Simulation summary

* dolomite-type SrB2SnO6 (R-3): GGA-PBEsol isotropic shear modulus μ (Hill approximation) 49.98 GPa, polycrystalline Young's modulus (Hill) 130.8 GPa, elastic constant C11 243.1 GPa, elastic constant C12 85.89 GPa, elastic constant C13 78.69 GPa
* B1 CsBr: PET-OMAD-S (machine-learned potential) isotropic shear modulus μ (Hill approximation) 5.51 GPa, polycrystalline Young's modulus (Hill) 14.36 GPa, elastic constant C11 28.60 GPa, elastic constant C12 3.80 GPa, elastic constant C44 2.98 GPa, Poisson's ratio (Voigt–Reuss–Hill average) 0.302; vs experimental value: CsBr (CsCl type, Pm-3m): Poisson's ratio = 0.262 (single crystal, 298 K, Hill average of single-crystal constants, ultrasonic pulse); CsBr (cubic, Pm-3m): shear modulus = 8.8 GPa (293 K, polycrystal average from single-crystal data), Young's modulus = 23 GPa (polycrystal, 293 K)
* IrPtAg2 (P4/mmm): PET-OMat-S (machine-learned potential) isotropic shear modulus μ (Hill approximation) 41.05 GPa, polycrystalline Young's modulus (Hill) 113.6 GPa, elastic constant C11 274.0 GPa, elastic constant C12 118.5 GPa, elastic constant C13 128.6 GPa, elastic constant C33 190.9 GPa
* As2 Ga1 In2 Sb1 (I-4m2): GGA-PBEsol isotropic shear modulus μ (Hill approximation) 25.68 GPa, polycrystalline Young's modulus (Hill) 66.39 GPa, elastic constant C11 91.60 GPa, elastic constant C12 26.75 GPa, elastic constant C13 41.54 GPa, elastic constant C33 76.90 GPa
* Li2O (Fm-3m): GGA-PBEsol isotropic shear modulus μ (Hill approximation) 72.54 GPa, polycrystalline Young's modulus (Hill) 169.1 GPa, elastic constant C11 209.7 GPa, elastic constant C12 21.62 GPa, elastic constant C44 60.92 GPa; vs experimental value: Young's modulus = 140 GPa (ceramic), C11 = 202 GPa (300 K, inelastic neutron scattering), C12 = 21.5 GPa (300 K, inelastic neutron scattering), C44 = 59 GPa (300 K, inelastic neutron scattering)
* ordered Mg0.5Zn0.5S (P-4m2): GGA-PBEsol isotropic shear modulus μ (Hill approximation) 24.25 GPa, polycrystalline Young's modulus (Hill) 65.00 GPa, highest Γ-point phonon frequency of the simulation cell 355.8 cm⁻¹, energy relative to the composition-weighted average of ZnS and MgS in their F-43m forms 14.82 meV atom⁻¹, Poisson's ratio (Voigt–Reuss–Hill average) 0.340, polycrystalline P-wave velocity 5.720 km s⁻¹
* Ag3 Pb1 (Pm-3m): GGA-PBE isotropic shear modulus μ (Hill approximation) 14.63 GPa, polycrystalline Young's modulus (Hill) 40.87 GPa, highest Γ-point phonon frequency of the simulation cell 115.6 cm⁻¹, mixing energy relative to Pb and Ag in the Fm-3m structure 86.29 meV atom⁻¹, Poisson's ratio (Voigt–Reuss–Hill average) 0.397, polycrystalline P-wave velocity 2.830 km s⁻¹
* Ba2 Cu1 I1 O2 (R-3m): GGA-PBEsol isotropic shear modulus μ (Hill approximation) 14.69 GPa, polycrystalline Young's modulus (Hill) 39.64 GPa, elastic constant C11 68.49 GPa, elastic constant C12 36.64 GPa, elastic constant C13 29.54 GPa